Calculations on GePb₃C₃Sn [Pmm2] with SCAN (remark: doubtful: it includes the strain energy of another functional's geometry) yield a formation energy from the elements of 1.16 eV atom⁻¹.
Calculations on CsRbAu₂Te₂Se₄ [C2] (-0.5% uniaxial strain parallel to [100]) with HISS yield a theoretical direct gap Eg,dir of 2.320 eV.
With rMS-RPBEl, we obtain for Ta2WMo [Fm-3m] a V/N of 16.6 Å^3/atom.
With DFT-HSE06, we obtain for WNb₂Al [P4/mmm] a near-Fermi-level density of states (DOS, window half-width ≈ 0.2 eV) of 0.525 states/eV per atom, an average electron speed at the Fermi level of 3.805 10⁵ m/s, a G_VRH of 86.38 GPa, an E_VRH of 225.9 GPa, a C11 of 282.5 GPa and a C12 of 165.2 GPa.
With DFT-r2SCAN, we obtain for ZrNbB₄ [Immm] a V/N of 9.7 Å^3/atom.
Calculations on WTiMo₂Te₈ [Pmm2] (under 1.5 GPa) with DFT (LDA) yield a near-Fermi-level density of states (DOS, window half-width ≈ 0.4 eV) of 0.454 states/eV per atom.
Calculations on RuCo₂Ga₃ [P4/mmm] with DFT-PBEsol yield a lowest zone-center optical phonon frequency (negative if imaginary) of 107.0 1/cm.
With DFT-PBEsol, we obtain for InGa₄P₂Sb₃ [R3m] a formation energy from the elements of -0.16 eV atom⁻¹.
With DFT-PBEsol, we obtain for La₂InAl [P4/mmm] a bulk modulus of 54 GPa.
Calculations on Cs₂LaLuS₄ [P3̄m1] with DFT-HSE06 yield a theoretical direct gap Eg,dir of 3.533 eV.
With DFT-PBEsol, we obtain for TiPt₆Pd [P4/mmm] (under 5 GPa) a lowest zone-center optical phonon frequency (negative if imaginary) of 90.77 1/cm.
With PET-OMat-S+D3(BJ) (machine-learned potential), we obtain for chalcopyrite cadmium tin arsenide a formation energy from the elements of -0.06 eV atom⁻¹. Experiment gives it a formation enthalpy of -60.7 kJ/mol.
With DFT-HSE06, we obtain for Na2LiRhH6 [P-3m1] (+1.6% biaxial strain in the (0001) plane, other dimensions held) a mean NN distance of 1.837 Å, a shortest Na–neighbor distance in the first coordination shell of 2.383 Å and a distance from sodium to the furthest atom in its first coordination sphere of 2.670 Å.
With DFT-r2SCAN, we obtain for K₄CdAs₂ [R3̄m] (under 6 GPa) an a of 5.335 Å, a cell parameter along the c axis of 26.12 Å, a calculated density of 3.239 g/cm^3, a mean NN distance of 2.829 Å, a shortest Cd–neighbor distance in the first coordination shell of 2.416 Å and a distance from cadmium to the furthest atom in its first coordination sphere of 2.416 Å. Experiment gives K4CdAs2 (R-3m) at ambient pressure a = 5.797, c = 27.724 Å (diffraction).
Calculations on Al₅NP₄ [R3m] with PET-OMAD-S+D3(BJ) (machine-learned potential) yield a G_VRH of 41.46 GPa, an E_VRH of 109.0 GPa, a C11 of 150.8 GPa, a C12 of 71.35 GPa, a C13 of 59.75 GPa and a C33 of 204.6 GPa.
Calculations on Ga₄BAs₅ [I4̄m2] with revPBE0 yield a V/N of 21.1 Å^3/atom.
With r2SCAN+D3(BJ), we obtain for TaWS₃Te [P3m1] (under uniaxial strain of +3% in the [11̄00] direction, other dimensions fixed) (remark: without LO-TO splitting) a highest-frequency Γ mode without LO–TO splitting of 395 1/cm.
With DFT-HSE06, we obtain for MgCd₃O₄ [P4̄3m] (+1.5% uniaxial strain parallel to [110]) a theoretical band gap of 1.79 eV.
With RPA@r2SCAN, we obtain for 1T-Sc₂CCl₂ a formation energy from the elements of -1.79 eV atom⁻¹.
Calculations on rock-salt aluminum nitride (under +1.2% shear between [110] and [001]) with AM05 yield a strain-induced change in total energy of 1.169 meV atom⁻¹ and a τ of 3.737 GPa.
With DFT (LDA), we obtain for VRh₃ [Pm3̄m] (+2.4% uniaxial strain parallel to [001]) a V/N of 13.2 Å^3/atom. Measurements on unstrained VRh3 (Pm-3m) find a volume of 13.66 Å³/atom (diffraction).
Calculations on MgSe₂ [Pnnm] with DFT-HSE06 yield a theoretical direct gap Eg,dir of 2.211 eV.
Calculations on Zn4SSe3 [I-42m] (+2% uniaxial strain along [001]) with DFT-r2SCAN yield a lowest zone-center optical phonon frequency (negative if imaginary) of 75.69 1/cm, an average high-frequency dielectric constant of 6.168 and a directionally averaged long-wavelength refractive index of 2.484.
Calculations on CsRb₅Au₄I₂ [C2] with MACE-MPA-0 (machine-learned potential) yield a G_VRH of 5.41 GPa, an E_VRH of 13.87 GPa, a maximum zone-centre phonon frequency ω_max of the modelled cell of 86.89 1/cm, an energy relative to the composition-weighted average of Cs₃Au₂I and Rb₃Au₂I in their Immm forms of 2.023 meV atom⁻¹, a Poisson's ratio (Voigt–Reuss–Hill average) of 0.280 and a longitudinal wave speed cL in a polycrystal of 1.935 km s⁻¹.